DFT results

| crystal | space group | system | method | volume [Å³ per atom] | lab value |
|---|---|---|---|---|---|
| W3Mo5N8 | P3m1 | +2% biaxial strain in the (0001) plane | PET-OMat-S (machine-learned potential) | 10.4 | - |
| anatase-type ZrO2 | I4_1/amd | - | PBE | 14.6 | ZrO2 (P21/c): volume 11.73 Å³/atom (298 K, diffraction) |
| hexagonal europium ruthenium silicide (Eu2RuSi3) | P6/mmm | - | PBE+U | 22.2 | - |
| monoclinic PtSSe | C2/m | ε_biax = -1.6% in the (001) plane | PBE+D3(BJ) | 17.9 | - |
| PbRe2O6 | R-3m | +1.2% uniaxial strain along [0001] | PET-MAD-S 1.6 (machine-learned potential) | 13.0 | - |
| hexagonal cadmium sulfide (CdS) | P6_3mc | ε_biax = +1% in the (10-10) plane | PBEsol | 25.0 | unstrained CdS (F-43m): volume 24.81 Å³/atom (diffraction) |
| tetragonal ordered Ba0.5Sr0.5HfO3 | P4/mmm | ε_biax = -1.6% in the (110) plane | PBEsol | 13.7 | - |
| rhombohedral Bi2Se3 | R-3m | - | PBE+D3 | 28.9 | volume 28.38 Å³/atom (diffraction) |
| cubic iron oxide (Fe3O4) | Fd-3m | 8 GPa | PBEsol | 9.7 | Fe3O4 (Fd-3m) at ambient pressure: volume 10.56 Å³/atom (diffraction) |
| CdZnTe2 | P-4m2 | - | MS2 | 30.9 | - |
| Ca3RhFeO6 | R-3c | - | PBE+U | 12.2 | volume 11.94 Å³/atom (diffraction) |
| orthorhombic ordered Sn0.5Si0.5O2 | Cmmm | ε_biax = +1% in the (010) plane | PBEsol | 10.1 | - |
| rhombohedral copper zinc gallium selenide (CuZn2GaSe4) | R3m | ε_biax = -1% in the (0001) plane | r2SCAN | 22.4 | - |
| Co2SiO4 | Fd-3m | - | PBEsol | 9.3 | Co2SiO4 (Pnma): volume 10.62 Å³/atom (diffraction) |
| tetragonal calcium copper silicide (CaCu2Si2) | I4/mmm | 6 GPa | LDA | 14.6 | CaCu2Si2 (I4/mmm) at ambient pressure: volume 16.32 Å³/atom (diffraction) |
| trigonal ordered Cd0.5Zn0.5S | P3m1 | - | PBEsol | 21.8 | - |
| tetragonal Fe2RhCo intermetallic | P4/mmm | - | vdW-DF-C09 | 12.0 | - |
| trigonal TiMoCN | P3m1 | - | PET-MAD-S 1.6 (machine-learned potential) | 9.9 | - |
| AlGaAs2 | P3m1 | - | GFN1-xTB (tight binding) | 22.8 | - |
| orthorhombic tantalum nickel carbide (Ta3NiC4) | Immm | - | PBEsol | 10.2 | - |
| monoclinic HfSSe | P2/m | -1% uniaxial strain parallel to [001] | PET-OMat-S+D3(BJ) (machine-learned potential) | 22.9 | - |
| monoclinic ordered In0.125Al0.875N | Cm | +0.8% uniaxial strain parallel to [100] | PET-OMat-S (machine-learned potential) | 11.3 | - |
| CrCoB2 | Amm2 | - | PET-OMat-S (machine-learned potential) | 8.2 | - |
| Ca2Ag3Ga3 | Pm | - | PET-OMat-S (machine-learned potential) | 21.5 | - |
| CoNi3GeSi3 | Pm | -1.2% biaxial strain in the (001) plane | LDA | 11.6 | - |
| tetragonal ordered Ga0.5Al0.5P0.25As0.75 | P-4m2 | ε_biax = -1% in the (001) plane | PET-OMAD-S (machine-learned potential) | 21.9 | - |
| alpha-MoSi2 | I4/mmm | - | PBEsol | 13.3 | volume 13.42 Å³/atom (diffraction) |
| α-quartz GeO2 | P3121 | +2.4% biaxial strain in the (0001) plane | PET-MAD-S 1.6+D3(BJ) (machine-learned potential) | 13.9 | unstrained GeO2 (P3121): volume 13.54 Å³/atom (298 K, diffraction) |
| orthorhombic hafnium silicide (HfSi2) | Immm | - | PBE | 16.1 | HfSi2 (Cmcm): volume 16.23 Å³/atom (diffraction) |
| trigonal HfSnS2Se2 | P3m1 | ε_biax = +1.5% in the (0001) plane | r²SCAN+rVV10 | 24.7 | - |
| cubic CoRuAl intermetallic | F-43m | - | PBEsol | 15.0 | - |
| cubic HfO2 | - | - | LDA | 10.4 | volume 11.15 Å³/atom (diffraction) |